{"formula": "chalcopyrite cadmium tin arsenide", "sg": "I4̄2d", "xc": "r2SCAN0", "mean atomic volume [Å³ per atom]": 27.8}
{"formula": "olivine-type lithium nickel phosphate", "experiment": "volume 9.81 Å³/atom (diffraction)", "xc": "r2SCANh", "mean atomic volume [Å³ per atom]": 9.7}
{"formula": "cubic cobalt(II) oxide", "sg": "Fm3̄m", "experiment": "volume 9.71 Å³/atom (diffraction)", "xc": "r2SCAN meta-GGA", "mean atomic volume [Å³ per atom]": 9.5}
{"formula": "Na₃Li(SO₄)₂·6H₂O", "sg": "R3c", "xc": "HSE06 hybrid DFT", "mean atomic volume [Å³ per atom]": 9.8}